When L12 LaPd$_3$ (NM calculation) is calculated with DFT (r2SCAN), the E$_{form}$ is -0.82 eV/atom.
We ran r2SCAN+rVV10 on DyZn$_5$ (P6/mmm, no. 191) (remark: 4f moments left out) and found that its magnetic moment is 0.00 μB per atom.
When RbPtAs (P2$_1$/c, no. 14) is calculated with DFT (r2SCAN), the E$_{form}$ is -0.64 eV/atom.
When the Cu interstitial in Sb$_8$Se$_3$S$_9$ (P$\bar{1}$, no. 2) is calculated with r2SCAN+rVV10, against HSE06's band edges, the donor level below the CBM is 0.44 eV, the acceptor ionization energy is 1.24 eV and the deepest defect level measured from the nearest band edge is 0.44 eV.
We ran DFT (r2SCAN) on CrRh$_{18}$Zn$_{10}$B$_8$ (P4/mbm, no. 127) and found that its atomic volume is 12.1 Å³/atom.
When AgCu$_2$PS$_4$ (Pmn2$_1$, no. 31) is calculated with derived from a search for surface states (r2SCAN) (remark: may differ on a face or cut of like energy), the fraction of the bulk semilocal band gap retained at the surface is 100 %.
We ran r2SCAN+rVV10 on the HgInGaSe$_4$(101) surface (I$\bar{4}$, no. 82) and found that its surface energy γ is 0.50 J/m2.
We ran r2SCANh on In$_7$GaSi$_8$O$_{28}$ (C2, no. 5) and found that its magnetic moment is 0.00 μB per atom.
We ran DFT (r2SCAN) on Y$_5$Ga$_3$ (P6$_3$/mcm, no. 193) and found that its atomic volume is 26.5 Å³/atom. In the lab, Y5Ga3 (P4/ncc) shows a volume of 25.85 Å³/atom (diffraction).
We ran hybrid DFT (HSE06) on Sc23GaAl40O96 (C222) and found that its computed band gap including spin-orbit coupling is 5.78 eV.
We ran hybrid DFT (HSE06) on BiInS (C2/m, no. 12) and found that its computed direct band gap is 0.78 eV.
When orthorhombic-II hafnium(IV) oxide is calculated with evGW0, the computed bandgap is 5.54 eV. When HfO2 (phase not stated) is measured, the band gap is 5.8 eV (approximate).